Simulation summary

According to r2SCAN, La4Ga9Ge in Amm2 (species: Ge) has an energy liberated on absorbing solid Ge of 0.12 eV per Ge atom and a first-stage gravimetric Ge uptake capacity of 2.9 %. According to r2SCAN, chromium(IV) fluoride in #92 has a calculated E$_{gap}$ of 0.89 eV. At the r2SCAN+rVV10 level, SrLaO$_2$Cl in #63 shows a net spin moment of 0.00 Bohr magnetons per atom. According to r2SCAN+rVV10, tetragonal InTe in I4/mcm has a rigidity modulus of 15.5 GPa and an E of 39 GPa. According to r2SCANh, Mg2CdSb2 in P-4m2 has a calculated lowest direct bandgap of 1.56 eV and a mass per unit volume of 4.60 g cm⁻³. According to r2SCAN, KZnP in #194 has a bulk modulus B$_0$ of 42 GPa. At the HSE06 level, cyclooctasulfur monoxide in #29 shows a calculated E$_{gap}$ of 3.03 eV. At the r2SCAN+D4 level, HgBrCl in Pnma shows a calculated E$_{gap}$ of 2.45 eV. At the r2SCAN level, CsKPdH$_2$ in #62 shows an atomic volume of 25.4 A^3/atom. At the r2SCAN level, Re$_3$C in #164 shows a calculated E$_{gap}$ of 0.00 eV. According to r2SCAN, PtRuTe$_4$ in #10 has an atomic volume of 24.6 A^3/atom. At the r2SCAN level, Sr$_2$PdAs in #225 shows an atomic volume of 26.1 A^3/atom. According to r2SCAN+D4, Si3H7O2(OH) in P1 has an atomic volume of 12.3 A^3/atom. At the G₀W₀@r2SCAN level, CsLiZnS2 in P222 (start: r²SCAN) shows a smallest vertical quasi-particle gap at the G₀W₀ level with an r²SCAN reference of 4.65 eV and an energy difference between the lowest direct and fundamental quasiparticle gaps (G₀W₀, r²SCAN starting point) of 0.00 eV. At the r2SCANh level, K$_2$NaAlH$_6$ in #225 shows an E$_f$ of -0.35 eV atom⁻¹. According to r2SCAN, VFeH in #51 has a mass per unit volume of 6.66 g cm⁻³, a decomposition energy ΔE$_d$ (compound minus competing phases) of 139 meV atom⁻¹, a cohesive energy of 3.96 eV atom⁻¹ and a DOS at the Fermi level of 0.45 per eV per atom. According to HSE06, Cs$_3$AgO in #194 has a calculated lowest direct bandgap of 2.24 eV. At the r2SCAN with spin-orbit coupling in second variation level, Y$_2$Co$_3$Ni in #166 shows an orbital moment m$_L$ of the most magnetic atom calculated with r²SCAN of 0.068 μ_B. At the r2SCAN level, KBa$_2$ScTe$_4$ in #65 shows a net spin moment of 0.00 Bohr magnetons per atom. At the PBEsol, harmonic level, Cs2BaI4 in I-42d shows a lowest non-acoustic phonon frequency at Γ using the PBEsol functional (negative values denote imaginary modes) of 29 1/cm, a highest zone-centre vibrational frequency in PBEsol neglecting LO–TO splitting of 88 1/cm, a minimum phonon wavenumber over wave vectors that double the unit cell (DFT-PBEsol, negative when imaginary) of 16 1/cm, a GGA-PBEsol frequency of the leading phonon instability (negative, 0 if absent) of 0 1/cm, a maximum lattice vibrational frequency at the PBEsol level of 110 1/cm and a ⟨ω$_{ph}$⟩ from PBEsol of 57 1/cm. According to r2SCAN+rVV10, Ba3P14 in P-4m2 has an E$_f$ of -0.57 eV atom⁻¹. At the r2SCAN+rVV10 level, TlCa$_2$TaO$_6$ in #14 (gap: HSE06, wavelength: 589, thickness: 500) shows a calculated E$_P$ at the smallest direct gap of 0.00 eV. At the r2SCAN level, ordered Mg$_{1.5}$Zn$_{1.5}$Mn in #224 shows an E$_f$ of -0.03 eV atom⁻¹. At the r2SCAN+U, with Eu²⁺ and U = 5 eV level, Eu$_2$ZnH$_4$Br$_2$ in #5 shows a bottom of the unoccupied 4f states (r2SCAN+U) of 10.9 eV and a position of the highest occupied 4f level (r2SCAN+U) of 0.5 eV. At the r2SCAN level, TiVN$_2$ in #141 shows a net spin moment of 0.00 Bohr magnetons per atom. At the r2SCAN+U level, MnPd2F6 in Pnnm shows a calculated E$_{gap}$ of 1.36 eV. According to PBE, TlFe$_3$Te$_3$ in #176 has an atomic volume of 23.6 A^3/atom. In experiments on it, the volume is 22.84 Å³/atom (diffraction). At the r2SCAN level, Li$_2$CuF$_4$ in #64 shows an energy of the lowest non-ferromagnetic order relative to the ferromagnetic state of -71 meV per magnetic atom. According to HSEsol, Be$_2$PdS$_3$ in #115 has an atomic volume of 15.4 A^3/atom. According to r2SCAN+U, Co$_3$(HPO$_4$)(PO$_4$)(OH)$_2$ in #1 (remark: the magnetic order is undecided) has a largest atomic magnetic moment of 2.61 μ_B, a saturation magnetization of 0.13 T and an energy of the lowest non-ferromagnetic order relative to the ferromagnetic state of -6 meV per magnetic atom. According to r2SCAN+rVV10, Rb3KSe2 in P21/m has an atomic volume of 36.4 A^3/atom. At the r2SCAN+U level, TiTcO$_4$ in #109 shows a net spin moment of 0.00 Bohr magnetons per atom.